crystal  symmetry  system  method  remark  result  experiment
rhombohedral Cd$_{2}$Fe$_{3}$Si  R-3m  -  GGA-PBEsol  -  density of states N(E) averaged over approximately E$_{F}$ ± 0.2 eV 0.740 states/eV per atom; DOS spin polarization near E$_{F}$ -50.82 %; largest single-site spin moment (m$_{max}$) 2.011 Bohr magnetons  -
Ta5Al  Cmmm  -  r²SCAN  -  density of states N(E) averaged over approximately E$_{F}$ ± 0.2 eV 0.930 states/eV per atom  -
tetragonal HfNb$_{2}$VC$_{4}$  I4/mmm  -  GGA-PBEsol  -  density of states N(E) averaged over approximately E$_{F}$ ± 0.2 eV 0.394 states/eV per atom; G$_{VRH}$ 204.3 GPa; aggregate Young's modulus Y (VRH) 498.7 GPa; elastic stiffness coefficient c$_{11}$ 644.0 GPa; elastic stiffness coefficient c$_{12}$ 119.9 GPa; elastic stiffness coefficient c$_{13}$ 122.0 GPa  -
1T-TiSe$_{2}$  P-3m1  +2.4% [11-20] uniaxial strain  vdW-DF3-opt2  -  density of states N(E) averaged over approximately E$_{F}$ ± 0.2 eV 0.310 states/eV per atom; mean Fermi velocity ⟨v$_{F}$⟩ 3.393 10⁵ m/s; energy difference ΔE with respect to the unstrained lattice 4.022 meV/atom; stress along the uniaxial loading direction (positive for tension) 2.507 GPa  -
cubic MgZnAg$_{2}$  Fm-3m  -  N12-SX  -  density of states N(E) averaged over approximately E$_{F}$ ± 0.2 eV 0.229 states/eV per atom; mean Fermi velocity ⟨v$_{F}$⟩ 15.25 10⁵ m/s  -
LuZrN2  R-3m  -  rev-vdW-DF2  -  density of states N(E) averaged over approximately E$_{F}$ ± 0.2 eV 0.237 states/eV per atom; mean Fermi velocity ⟨v$_{F}$⟩ 8.243 10⁵ m/s  -
tetragonal NbWMo$_{2}$  P4/mmm  -  LDA  -  density of states N(E) averaged over approximately E$_{F}$ ± 0.2 eV 0.492 states/eV per atom; mean Fermi velocity ⟨v$_{F}$⟩ 7.170 10⁵ m/s  -
orthorhombic MnCo  Pmma  (001) biaxial strain, ε$_{∥}$ = +1%, ε$_{⊥}$ = 0  mBEEF  -  density of states N(E) averaged over approximately E$_{F}$ ± 0.2 eV 0.799 states/eV per atom; mean Fermi velocity ⟨v$_{F}$⟩ 3.251 10⁵ m/s; energy difference ΔE with respect to the unstrained lattice 3.920 meV/atom; average in-plane stress (tensile positive) 6.837 GPa  -
ordered ZrS$_{0.5}$Se$_{0.5}$Te  P3m1, #156  [11-20] axis strained uniaxially by -0.5%  rVV10  -  density of states N(E) averaged over approximately E$_{F}$ ± 0.2 eV 0.245 states/eV per atom; energy difference ΔE with respect to the unstrained lattice 0.176 meV/atom; stress along the uniaxial loading direction (positive for tension) -0.386 GPa  -
Al4NAs2Bi  I-4  -  LDA  -  density of states N(E) averaged over approximately E$_{F}$ ± 0.2 eV 0.110 states/eV per atom  -
cubic Laves phase NbCo$_{2}$  -  (001) plane strained biaxially by +1%  LDA (VWN)  -  density of states N(E) averaged over approximately E$_{F}$ ± 0.2 eV 1.608 states/eV per atom  -
hexagonal FeAl$_{2}$Si  P6$_{3}$/mmc  -  HSE  -  density of states N(E) averaged over approximately E$_{F}$ ± 0.2 eV 0.229 states/eV per atom; G$_{VRH}$ 75.14 GPa; aggregate Young's modulus Y (VRH) 196.2 GPa; elastic stiffness coefficient c$_{11}$ 297.1 GPa; elastic stiffness coefficient c$_{12}$ 205.6 GPa; elastic stiffness coefficient c$_{13}$ 54.37 GPa  -
Nb2MoRu4Cu  P4/mmm  on the lattice of Nb2MoRu4Ag  LDA  -  density of states N(E) averaged over approximately E$_{F}$ ± 0.2 eV 0.853 states/eV per atom  -
tetragonal Mg$_{6}$RhAg  I4/mmm  -  GGA-PBEsol  -  density of states N(E) averaged over approximately E$_{F}$ ± 0.2 eV 0.338 states/eV per atom; G$_{VRH}$ 31.82 GPa; aggregate Young's modulus Y (VRH) 79.88 GPa; elastic stiffness coefficient c$_{11}$ 105.0 GPa; elastic stiffness coefficient c$_{12}$ 26.75 GPa; elastic stiffness coefficient c$_{13}$ 43.64 GPa  -
YCuIn  P63/mmc  -  AM05  -  density of states N(E) averaged over approximately E$_{F}$ ± 0.2 eV 0.643 states/eV per atom  -
La2ZnCu  Amm2  -  LDA  -  density of states N(E) averaged over approximately E$_{F}$ ± 0.2 eV 1.073 states/eV per atom; mean Fermi velocity ⟨v$_{F}$⟩ 2.689 10⁵ m/s  -
orthorhombic Mg$_{2}$Si$_{3}$  Pnnm  -  optB88-vdW  doubtful  density of states N(E) averaged over approximately E$_{F}$ ± 0.2 eV 0.455 states/eV per atom  -
fcc Cu  -  uniaxially strained by +2% along [110], zero transverse strain  WC  -  density of states N(E) averaged over approximately E$_{F}$ ± 0.2 eV 0.304 states/eV per atom; mean Fermi velocity ⟨v$_{F}$⟩ 10.80 10⁵ m/s; ħω_p (directional average) 8.942 eV; orientation-averaged ρλ product 6.679 10⁻¹⁶ Ω m²  unstrained Cu (Fm-3m): plasma energy = 9.3 eV (bulk)
tetragonal HfTiSi  I4/mmm  -  GAM  -  density of states N(E) averaged over approximately E$_{F}$ ± 0.2 eV 0.781 states/eV per atom; ħω_p (directional average) 4.053 eV; intraband plasma energy for polarisation parallel to the basal plane 4.103 eV; free-carrier plasma energy in the c direction 3.952 eV; orientation-averaged ρλ product 11.38 10⁻¹⁶ Ω m²; resistivity–mean free path product in the basal plane 10.92 10⁻¹⁶ Ω m²  -
C54 TiSi$_{2}$  -  uniaxially strained by +2.4% along [001], zero transverse strain  r²SCAN  -  density of states N(E) averaged over approximately E$_{F}$ ± 0.2 eV 0.363 states/eV per atom; ħω_p (directional average) 5.255 eV; orientation-averaged ρλ product 11.95 10⁻¹⁶ Ω m²; stress along the uniaxial loading direction (positive for tension) 9.236 GPa  unstrained TiSi2 (Fddd): plasma energy = 4.2 eV (Drude fit to optical constants)
tetragonal TiNi$_{3}$Li$_{2}$  P4/mmm  constrained to the TiNi$_{3}$Zn$_{2}$ lattice  GGA-PBEsol  -  density of states N(E) averaged over approximately E$_{F}$ ± 0.2 eV 0.754 states/eV per atom; ħω_p (directional average) 4.302 eV; intraband plasma energy for polarisation parallel to the basal plane 4.208 eV; free-carrier plasma energy in the c direction 4.485 eV; orientation-averaged ρλ product 10.24 10⁻¹⁶ Ω m²; resistivity–mean free path product in the basal plane 10.05 10⁻¹⁶ Ω m²  -
cubic InAl$_{2}$Sn  Fm-3m  -  AM05  doubtful  density of states N(E) averaged over approximately E$_{F}$ ± 0.2 eV 0.446 states/eV per atom; mean Fermi velocity ⟨v$_{F}$⟩ 12.18 10⁵ m/s  -
tetragonal TiMn$_{2}$  I4/mmm  -  WC  -  density of states N(E) averaged over approximately E$_{F}$ ± 0.2 eV 0.858 states/eV per atom; mean Fermi velocity ⟨v$_{F}$⟩ 2.828 10⁵ m/s  -
TiNiSi4  P4/mmm  -1.6% biaxial strain in the (100) plane  r²SCAN  -  density of states N(E) averaged over approximately E$_{F}$ ± 0.2 eV 0.345 states/eV per atom; ħω_p (directional average) 3.936 eV; orientation-averaged ρλ product 16.34 10⁻¹⁶ Ω m²; energy difference ΔE with respect to the unstrained lattice 7.467 meV/atom; average in-plane stress (tensile positive) -5.108 GPa  -